With r2SCAN, we obtain for CuCo<sub>4</sub>GaSe<sub>6</sub> (C222, no. 21) an E<sub>f</sub> of -0.40 eV/atom.

Calculations on Ba<sub>2</sub>MgO<sub>3</sub> (Immm, no. 71) with r2SCAN yield an E<sub>f</sub> of -2.65 eV/atom.

Calculations on bcc TeF<sub>6</sub> (Im-3m, no. 229) with diffusion Monte Carlo on cohesion (with LDA's fixed nodes, against r2SCAN) yield a diffusion Monte Carlo correction to the cohesive energy of -0.24 eV/atom.

Calculations on NbS<sub>2</sub>Br<sub>2</sub> (C2/m, no. 12) with HSEsol yield an E<sub>f</sub> of -1.03 eV/atom.

Calculations on Na<sub>2</sub>CuAlP<sub>2</sub> (P-4m2, no. 115) with r2SCAN+rVV10 yield a net magnetization of 0.00 Bohr magnetons per atom.

Calculations on CaLa<sub>3</sub>Co<sub>4</sub>O<sub>12</sub> (Im-3, no. 204) with PBE+U yield a volume of 11.5 Å³/atom.

Calculations on Co<sub>7</sub>Zn (Fm-3m, no. 225) with r2SCAN yield a density ρ of 8.90 g/cm^3, an energy relative to the most stable decomposition products of 69 meV atom⁻¹, a cohesive energy of 4.27 eV/atom and a total DOS at the Fermi energy of 0.90 per eV per atom.

With r2SCAN, we obtain for BaMnAsF (P4/nmm, no. 129) a maximum on-site magnetic moment of 4.02 μB, a μ_0M_s of 0.00 T and an energy advantage of parallel spin alignment over the best alternative arrangement of -422 meV per magnetic atom. In experiments on it, the ordered moment is 3.65 μB (tetragonal ZrCuSiAs-type, for Mn, 4 K, neutron powder diffraction).

With HSE06, we obtain for MgSe (P4<sub>2</sub>/mnm, no. 136) a calculated bandgap energy of 3.61 eV. In experiments on MgSe (zinc blende, F-43m), the band gap is 4.05 eV (300 K).

With G0W0@r2SCAN, before the exciton, we obtain for Cs2SiH2Br4 (I4/mmm) a calculated fundamental gap from G0W0 without electron–hole interaction of 6.40 eV.

Calculations on K<sub>3</sub>CoO<sub>3</sub>Br (P6<sub>3</sub>/m, no. 176) with r2SCAN+U+rVV10 (remark: the magnetic order is undecided) yield a net magnetization of 0.12 Bohr magnetons per atom.

Calculations on CsPH<sub>2</sub> (P2<sub>1</sub>, no. 4) with G0W0@r2SCAN, before the exciton yield a calculated fundamental gap from G0W0 without electron–hole interaction of 4.07 eV.

Calculations on RbYSe2 (R-3m) with HSE06 yield a calculated smallest direct band-gap energy E<sub>g</sub>,dir of 3.62 eV.

With r2SCAN, we obtain for CsBaFe<sub>4</sub>P<sub>4</sub> (P4/mmm, no. 123) a volume of 20.7 Å³/atom.

With HSE06, we obtain for In(OH)<sub>3</sub> (Cc, no. 9) a calculated smallest direct band-gap energy E<sub>g</sub>,dir of 4.70 eV. Experimentally, In(OH)3 (Im-3) has a band gap of 5.17 eV.

Calculations on Sc<sub>2</sub>TiO<sub>2</sub>S<sub>2</sub> (P6<sub>3</sub>/mmc, no. 194) with r2SCAN yield an E<sub>f</sub> of -2.82 eV/atom.

With PBE, we obtain for Rb<sub>2</sub>PtSe<sub>2</sub> (Immm, no. 71) a net magnetization of 0.00 Bohr magnetons per atom.

With r2SCAN+U, we obtain for KNaFeO<sub>3</sub> (C2/c, no. 15) a maximum on-site magnetic moment of 3.10 μB, a μ_0M_s of 0.00 T and an energy advantage of parallel spin alignment over the best alternative arrangement of -49 meV per magnetic atom.

With r2SCAN+rVV10, we obtain for Cs<sub>3</sub>AgTe<sub>2</sub> (R-3c, no. 167) an E<sub>f</sub> of -0.97 eV/atom.

With PBE, we obtain for CrAsS (Pmn21) an E<sub>f</sub> of -0.36 eV/atom.

Calculations on Ti<sub>9</sub>Ni<sub>7</sub> (Amm2, no. 38) (spin-paired calculation) with r2SCAN yield a calculated bandgap energy of 0.00 eV.

With r2SCAN+rVV10, we obtain for SrPb2(PF6)F5 (P1) an E<sub>f</sub> of -3.02 eV/atom.

With r2SCAN, we obtain for WMoC (Pmn2<sub>1</sub>, no. 31) a net magnetization of 0.00 Bohr magnetons per atom.

With r2SCAN, we obtain for LaFeAsN (P4/nmm) a density ρ of 5.99 g/cm^3 and a cohesive energy of 4.80 eV/atom.